{"compound": "rhombohedral LaAlO3", "space_group": "R-3c", "method": "DFT-PBEsol", "remark": "without LO-TO splitting", "maximum zone-center phonon frequency (no LO-TO splitting) [1/cm]": 754}
{"compound": "hexagonal In2AgNi3", "space_group": "P-6m2, No. 187", "method": "DFT-PBEsol", "remark": "without LO-TO splitting", "maximum zone-center phonon frequency (no LO-TO splitting) [1/cm]": 265}
{"compound": "tetragonal TiMoHf2N4", "space_group": "I4/mmm, No. 139", "method": "PET-OMat-S (machine-learned potential)", "remark": "without LO-TO splitting", "maximum zone-center phonon frequency (no LO-TO splitting) [1/cm]": 595}
{"compound": "tetragonal NbTi2ZrN4", "space_group": "P4mm, No. 99", "method": "MACE-MPA-0 (machine-learned potential)", "remark": "without LO-TO splitting", "maximum zone-center phonon frequency (no LO-TO splitting) [1/cm]": 570}
{"compound": "tetragonal TaW2", "space_group": "I4/mmm, No. 139", "system": "at the lattice parameters of W2Mo", "method": "PET-MAD-S 1.6 (machine-learned potential)", "remark": "without LO-TO splitting", "maximum zone-center phonon frequency (no LO-TO splitting) [1/cm]": 197}
{"compound": "hexagonal InCuSn2", "space_group": "P-6m2, No. 187", "method": "PET-OMAD-S (machine-learned potential)", "remark": "without LO-TO splitting", "maximum zone-center phonon frequency (no LO-TO splitting) [1/cm]": 174}
{"compound": "cubic ScSe", "space_group": "Fm-3m, No. 225", "system": "at the lattice parameters of LaSe", "method": "DFT-PBE", "remark": "without LO-TO splitting", "maximum zone-center phonon frequency (no LO-TO splitting) [1/cm]": 52}
{"compound": "CaCl2", "space_group": "Fm-3m", "method": "DFT-PBEsol", "remark": "without LO-TO splitting", "maximum zone-center phonon frequency (no LO-TO splitting) [1/cm]": 194}
{"compound": "cubic PtK2", "space_group": "Fm-3m, No. 225", "method": "DFT-PBEsol", "remark": "without LO-TO splitting", "maximum zone-center phonon frequency (no LO-TO splitting) [1/cm]": 119}
{"compound": "delafossite InAgO2", "space_group": "R-3m, No. 166", "method": "DFT-PBEsol", "remark": "without LO-TO splitting", "maximum zone-center phonon frequency (no LO-TO splitting) [1/cm]": 601, "measured": "highest zone-centre phonon = 614 cm⁻¹ (3-layer polytype, powder, Raman)"}
{"compound": "tetragonal GeO2", "space_group": "I41/amd, No. 141", "method": "DFT (LDA)", "remark": "without LO-TO splitting", "maximum zone-center phonon frequency (no LO-TO splitting) [1/cm]": 824, "measured": "GeO2 (rutile-type, P42/mnm): highest zone-centre phonon = 873 cm⁻¹ (300 K, micro-Raman spectroscopy)"}
{"compound": "L10 ZnPt", "method": "optB88-vdW", "remark": "without LO-TO splitting", "maximum zone-center phonon frequency (no LO-TO splitting) [1/cm]": 192}
{"compound": "NaHF2", "space_group": "R-3m", "method": "DFT (LDA)", "remark": "without LO-TO splitting", "maximum zone-center phonon frequency (no LO-TO splitting) [1/cm]": 1822, "measured": "highest zone-centre phonon = 1500 cm⁻¹ (A2u, HF2 asymmetric stretch, broad band, vibrational and neutron spectroscopy)"}
{"compound": "NiAs-type SnPt", "space_group": "P63/mmc, No. 194", "method": "DFT (LDA)", "remark": "without LO-TO splitting", "maximum zone-center phonon frequency (no LO-TO splitting) [1/cm]": 194}
{"compound": "rhombohedral Sn2Ir3S2", "space_group": "R-3m, No. 166", "method": "DFT-PBEsol", "remark": "without LO-TO splitting", "maximum zone-center phonon frequency (no LO-TO splitting) [1/cm]": 440}
{"compound": "zinc-blende HgTe", "system": "at 8 GPa", "method": "DFT-PBEsol", "remark": "without LO-TO splitting", "maximum zone-center phonon frequency (no LO-TO splitting) [1/cm]": 146, "measured": "HgTe (zinc blende, F-43m): highest zone-centre phonon = 116 cm⁻¹ (film, 1.5 K, resonant Raman scattering)"}
{"compound": "trigonal NbTaN", "space_group": "P3m1, No. 156", "method": "SevenNet-l3i5 (machine-learned potential)", "remark": "without LO-TO splitting", "maximum zone-center phonon frequency (no LO-TO splitting) [1/cm]": 603}
{"compound": "trigonal Al2CaSi2", "space_group": "P-3m1, No. 164", "method": "DFT-PBEsol", "remark": "without LO-TO splitting", "maximum zone-center phonon frequency (no LO-TO splitting) [1/cm]": 380}
{"compound": "δ′-NbN", "space_group": "P63/mmc", "system": "+2% biaxial strain in the (0001) plane", "method": "PET-MAD-S 1.6 (machine-learned potential)", "remark": "without LO-TO splitting", "maximum zone-center phonon frequency (no LO-TO splitting) [1/cm]": 662}
{"compound": "trigonal CuLuS2", "space_group": "P3m1, No. 156", "method": "DFT-PBEsol", "remark": "without LO-TO splitting", "maximum zone-center phonon frequency (no LO-TO splitting) [1/cm]": 348}
{"compound": "cubic Li3Sb", "method": "DFT (LDA)", "remark": "without LO-TO splitting", "maximum zone-center phonon frequency (no LO-TO splitting) [1/cm]": 352}
{"compound": "rhombohedral B2PSb", "space_group": "R3m, No. 160", "system": "+3% (0001) biaxial strain", "method": "MACE-MPA-0+D3(BJ) (machine-learned potential)", "remark": "without LO-TO splitting", "maximum zone-center phonon frequency (no LO-TO splitting) [1/cm]": 565}
{"compound": "CaZn2P2", "space_group": "P-3m1", "system": "at 10 GPa", "method": "DFT-PBEsol", "remark": "without LO-TO splitting", "maximum zone-center phonon frequency (no LO-TO splitting) [1/cm]": 340}
{"compound": "tetragonal Al2WTi", "space_group": "P4/mmm, No. 123", "method": "DFT-PBEsol", "remark": "without LO-TO splitting", "maximum zone-center phonon frequency (no LO-TO splitting) [1/cm]": 314}